DFT results

[LDA] PbZrN2 [P3m1]: calculated band gap = 0.8 eV
[PBE] Ir₂RhNiAl₄ [P4mm], (001) plane strained biaxially by +2.25%: a = 3.052 Å, unit-cell edge length c = 11.61 Å, volumetric mass density = 10.04 g/cm3, mean nearest-neighbour (NN) spacing = 2.589 Å, min. Ir–1NN distance = 2.620 Å, longest Ir–neighbour distance in the first coordination sphere = 3.052 Å
[LDA] Hg₅Se₄Te [I-4m2], +2% uniaxial deformation along [001]: cell volume per atom = 29 A^3/atom
[PBEsol] cubic perovskite SrFeO₃, FM ordering: average DOS within approximately ±0.4 eV of the Fermi level = 0.244 states/eV per atom, degree of spin polarisation around EF = -32.77 %, maximum spin magnetic moment on a single atom = 2.780 μB; vs expt.: SrFeO3 (cubic perovskite, Pm-3m): ordered moment = 2.96 μB (single crystal, for Fe, 2 K, single-crystal neutron diffraction)
[PBE] PtNi3Ge2Si2 [Pm], at 1.5 GPa: average DOS within approximately ±0.2 eV of the Fermi level = 0.329 states/eV per atom
[PET-OMat-S (machine-learned potential)] YHg [Pm-3m], (001) plane strained biaxially by +2% (remark: without LO-TO splitting): maximum zone-center phonon frequency (no LO-TO splitting) = 86 cm^-1
[rev-vdW-DF2] TaAsCl [R3m], +2.4% [1-100]/[0001] shear strain: average DOS within approximately ±0.2 eV of the Fermi level = 0.558 states/eV per atom, mean carrier speed at the Fermi energy = 3.534 10⁵ m/s, energy relative to the unstrained structure = 0.420 meV per atom, shear stress τ = 0.288 GPa
[MACE-MPA-0 (machine-learned potential)] MnCoB₂ [Pmn2₁], +1.6% uniaxial deformation along [100]: energy relative to the unstrained structure = 1.535 meV per atom, longitudinal stress in uniaxial tension (+) or compression (−) = 3.992 GPa